Calculated properties

When Cd6BeS3Te4 (R3m, No. 160) is calculated with TASK, the theoretical band gap is 1.38 eV.
When Co4Cu5Ni (P2/m, No. 10) ([100] axis strained uniaxially by +1.6%) is calculated with EV93, the theoretical band gap is 0.00 eV.
We ran HSE06 on FePt2Ga (P4/mmm) and found that its theoretical band gap is 0.00 eV.
We ran DD-PBE0 on BaSrYTaO6 (I-4, No. 82) and found that its theoretical band gap is 5.75 eV.
When Pb2SrCaSe4 (P2/m, No. 10) is calculated with LDA, the theoretical band gap is 1.23 eV.
We ran r2SCAN+D3(BJ) on Na2PdCl6 (sodium hexachloropalladate(IV)) (R-3, No. 148) and found that its theoretical band gap is 1.74 eV.
We ran HSE12s on Mg3RuPd2Pb3 (P-62m, No. 189) and found that its theoretical band gap is 0.00 eV.
When C14H14Cl2ZnN2O (P-1, No. 2) is calculated with LDA, the theoretical band gap is 1.95 eV.
When MnFe2Si (Fm-3m, No. 225) ((001) plane strained biaxially by +2%, remaining dimensions unchanged) is calculated with HSE06, the theoretical band gap is 0.00 eV.
When InGaAsSb (P3m1, No. 156) is calculated with WC, the theoretical band gap is 0.00 eV.
Measurements on unstrained Nb3Si (A15, Pm-3n) find a band gap of 0 eV (a metal, no gap). When Cr3Si-type Nb3Si (-0.75% equibiaxial strain in (001)) is calculated with HSE06, the theoretical band gap is 0.00 eV.
We ran r2SCAN on TiMoTaO6 (P-31c, No. 163) ([11-20] axis strained uniaxially by +3%) and found that its theoretical band gap is 0.61 eV.
We ran AK13 on InWN3 (Pmc21, No. 26) ((001) plane strained biaxially by +3%, remaining dimensions unchanged) and found that its theoretical band gap is 1.36 eV.
When Ti2P2O9 (P21/c, No. 14) is calculated with mTASK, the theoretical band gap is 4.22 eV.
As measured, unstrained Fe2AlB2 (Cmmm) has a band gap of 0 eV (metallic, no gap). When Fe2AlB2 MAB phase ([100] axis strained uniaxially by +3.6%) is calculated with HSE06, the theoretical band gap is 0.00 eV.
We ran DD-r2SCANH on AlTiTaO6 (P42nm, No. 102) and found that its theoretical band gap is 4.00 eV.
We ran HSE06 on YTaGe (P4/nmm, No. 129) and found that its theoretical band gap is 0.00 eV.
When Fe3Ni (P4/mmm, No. 123) is calculated with PBEsol+SOC, the theoretical band gap is 0.00 eV.
When NaS (Cmce) (+2.25% shear strain between [100] and [010]) is calculated with HSE06, the theoretical band gap is 2.92 eV.
When Pt7Pd (Fm-3m, No. 225) (+0.75% equibiaxial strain in (001)) is calculated with LAK, the theoretical band gap is 0.00 eV.
We ran HSE06 on SrLaVO4 (Cmcm, No. 63) (remark: doubtful) and found that its theoretical band gap is 0.74 eV.
We ran HSE06+D3(BJ) on C16H8Te3 (P212121, No. 19) and found that its theoretical band gap is 2.75 eV.
When SrFeSb2O6 (R3, No. 146) (lattice parameters set to CaFeSb2O6 values) is calculated with HSE06, the theoretical band gap is 2.29 eV.
We ran HSE06 on SrW2S6 (C2/m, No. 12) and found that its theoretical band gap is 1.30 eV.
When La2RhIn4Ge2 (I4/mmm, No. 139) is calculated with PBEsol, the theoretical band gap is 0.00 eV.
When ZrHfSnSe6 (P3m1, No. 156) is calculated with HSE06, the theoretical band gap is 0.99 eV.
When LuCoF5 (C2/c, No. 15) is calculated with HSE06, the theoretical band gap is 5.06 eV.
When InAlTe2 (Cm, No. 8) is calculated with HSE06, the theoretical band gap is 1.04 eV.
We ran LAK on Ta3ReS8 (P-6m2, No. 187) (+4.5% equibiaxial strain in (0001)) and found that its theoretical band gap is 0.00 eV.
When C2N2Se4 (P21/c, No. 14) is calculated with HISS, the theoretical band gap is 3.15 eV.
When Ti2SnSe6 (P-31m, No. 162) (at 0.5 gigapascals) is calculated with PBEsol+DMFT, the theoretical band gap is 0.00 eV.
When Cu2CdSiS2Se2 (C2, No. 5) (+0.75% shear deformation between [100] and [010]) is calculated with LDA, the theoretical band gap is 0.55 eV.